Calculated properties

Calculations on Fe6GaB2 in Immm with r2SCAN yield a net magnetization of 1.6 Bohr magnetons per atom.

Calculations on LaTaN3 in Imma, #74 with r2SCAN yield a largest local moment of 0.32 μB, a magnetisation μ0M of 0.17 T, a magnitude of the spin polarisation of the Fermi-level density of states of 84 % and an energy change from FM to the most stable non-FM ordering of 12 meV per magnetic atom.

With r2SCAN, we obtain for a neutral Al vacancy in Hf2AlN MAX phase in P63/mmc (Al-rich) an E_f of 3.4 eV.

With r2SCAN, we obtain for the (113) surface of MnNi2 in P4/mmm an adsorption energy of intact CH4 (r²SCAN) of -0.07 eV.

With r2SCAN, we obtain for HfTi3C4 in C2/m, #12 a ΔHf of -1.0 eV per atom.

Calculations on Ag2Al2Te3S in C2, #5 with r2SCAN yield a crystal density of 5.07 g/cm³, an E_hull (compound itself excluded from the hull) of 31 meV/atom and a cohesive energy (E_coh) of 3.37 eV per atom.

With r2SCAN, we obtain for FeNi2 in Immm, #71 a ΔHf of -0.1 eV per atom.

With r2SCAN, we obtain for Sr4Ti3Nb2O15 in R-3m a net magnetization of 0.0 Bohr magnetons per atom.

Calculations on PdCd in P4/mmm with r2SCAN yield a mean atomic volume of 17 A^3/atom. Experiment gives PdCd (P4/mmm) a volume of 16.64 Å³/atom (diffraction).

Calculations on PbTe2 in P-3m1, #164 with vdW-DF3-opt2 yield a calculated electronic band gap of 0.0 eV.

Calculations on the (110) surface of Ac2TlGe2 in P4/mbm with RPBE (remark: on (110), next to Ac and Ge, at a higher saddle than the lowest, with the bond at 1.98 Å) yield a N2 dissociation TS energy (RPBE) of 1.429 eV.

Calculations on FeTiSbO6 in P4_2nm, #102 with HSE06 yield a ΔHf of -2.1 eV per atom.

Calculations on Mg4Rh3Ag in R-3m, #166 with r2SCAN+rVV10 yield a crystal density of 7.04 g/cm³, an E_hull (compound itself excluded from the hull) of 3 meV/atom, a cohesive energy (E_coh) of 3.91 eV per atom and a density of states at the Fermi level of 0.36 per eV per atom.

Calculations on scheelite-type SrMoO4 with r2SCAN+U yield a mean atomic volume of 15 A^3/atom. In experiments on SrMoO4 (I41/a), the volume is 14.64 Å³/atom (298 K, diffraction).

With r2SCAN+rVV10, we obtain for a (1 0 0)-oriented Co4Pt surface in I4/m, #87 a work function Φ of 4.5 eV.

With r2SCAN, we obtain for ScNiSn in P-62m, #189 a crystal density of 7.02 g/cm³, an E_hull (compound itself excluded from the hull) of -2 meV/atom, a cohesive energy (E_coh) of 4.63 eV per atom and a density of states at the Fermi level of 0.29 per eV per atom.

With r2SCAN, we obtain for Fe6Co in R-3m, #166 a net magnetization of 2.5 Bohr magnetons per atom.

With r2SCAN, we obtain for BiPd2Te3 in P-3m1, #164 a B0 of 55 GPa.

Calculations on a (2 0 1)-oriented Mn2Pt5Ga surface in Pbam, #55 with r2SCAN yield a work function Φ of 5.0 eV.

With r2SCAN, we obtain for a (0 1 1)-oriented Ca23CuSn4O32 surface in Amm2, #38 a surface energy γ of 0.8 J/m2.

With r2SCAN+U, we obtain for Ca2VO4 in I4/mmm, #139 (remark: the magnetic order is undecided) a net magnetization of 0.0 Bohr magnetons per atom.

With r2SCAN+rVV10, we obtain for CaNi3AgB in P6/mmm, #191 a crystal density of 6.93 g/cm³, an E_hull (compound itself excluded from the hull) of -16 meV/atom, a cohesive energy (E_coh) of 4.69 eV per atom and a density of states at the Fermi level of 0.30 per eV per atom.

Calculations on LaSi in Cmcm, #63 with PBEsol yield a mean atomic volume of 25 A^3/atom. Experiment gives LaSi (Pnma) a volume of 25.16 Å³/atom (diffraction).

Calculations on Ag16Mg7HgGe8O32 in I-4, #82 with r2SCAN yield a ΔHf of -1.4 eV per atom.

With r2SCAN, we obtain for a (0 0 1)-oriented Ti4VC5 surface in I4/mmm, #139 (remark: on the first side of (001), O next to Ti, H to C and Ti) a r2SCAN H2O(g) dissociative chemisorption barrier of 0.04 eV, an activation barrier Ea for H2O(ads) dissociation calculated with the r2SCAN functional of 0.59 eV and a r2SCAN transition-state energy for H2O dissociation of 0.04 eV.

Calculations on La23AgAl72 in P-6m2, #187 with r2SCAN yield a ΔHf of -0.4 eV per atom.

Calculations on SrPdAl6 in P4/mmm, #123 with r2SCAN yield a mean atomic volume of 20 A^3/atom.

Calculations on Nb3Se2 in I4/mmm, #139 with r2SCAN+D4 yield a particle elongation (Gibbs–Wulff construction) of 1, a flatness of the Wulff polyhedron of 6.29, a Wulff area fraction of the main facet family of 74 %, an area-weighted mean surface energy from the Wulff construction of 0.44 J/m2, a 5 nm particle formation energy of -0.613 eV per atom and an ECS sphericity of 0.57.

Calculations on Ca2Pt2Al in C2/c, #15 with r2SCAN yield a mean atomic volume of 21 A^3/atom.

Calculations on CsCl-type HfRh with r2SCAN+rVV10 yield a net magnetization of 0.0 Bohr magnetons per atom.

Calculations on hydrogen in an interstitial position in Sc5As4Te in Immm, #71 with r2SCAN yield a H binding energy (one added atom) of -0.98 eV, a change in cell volume induced by one extra hydrogen atom of 3.3 Å³ and a ΔM_tot of the cell on adding one H atom of 0.00 μB.

With r2SCAN, we obtain for AgTa3O8 in P2_1/c, #14 a mean atomic volume of 12 A^3/atom.